HfRhNiCu in Pmmm (-1.6% biaxial strain in the (001) plane) was studied in hybrid DFT (HSE06), where its volume per atom equals 13.7 Å³/atom.
Within hybrid DFT (HSE06), Nb5W in C2/m, monoclinic is found to have a volume per atom of 17.4 Å³/atom.
Within rVV10, moncheite (PtTe2) is found to have a volume per atom of 26.6 Å³/atom. In experiments on it, the volume is 24.43 Å³/atom (diffraction).
Zr4Al in I4/m, tetragonal was studied in DFT (r2SCAN), where its volume per atom equals 21.7 Å³/atom.
Cu2Ga2Te3S in C2, monoclinic was studied in MN15, where its volume per atom equals 25.0 Å³/atom.
In2Ga2PSb3 in Cm, monoclinic (under 3 GPa) was studied in PET-MAD-S 1.6 (machine-learned potential), where its volume per atom equals 27.9 Å³/atom.
Cs2SiAs2 in Ibam was studied in PET-OMAD-S+D3(BJ) (machine-learned potential), where its volume per atom equals 32.2 Å³/atom. Experimentally, it has a volume of 35.06 Å³/atom (diffraction).
Within AM05, Tl2Ag2SeTe in P-6m2, hexagonal is found to have a volume per atom of 27.0 Å³/atom.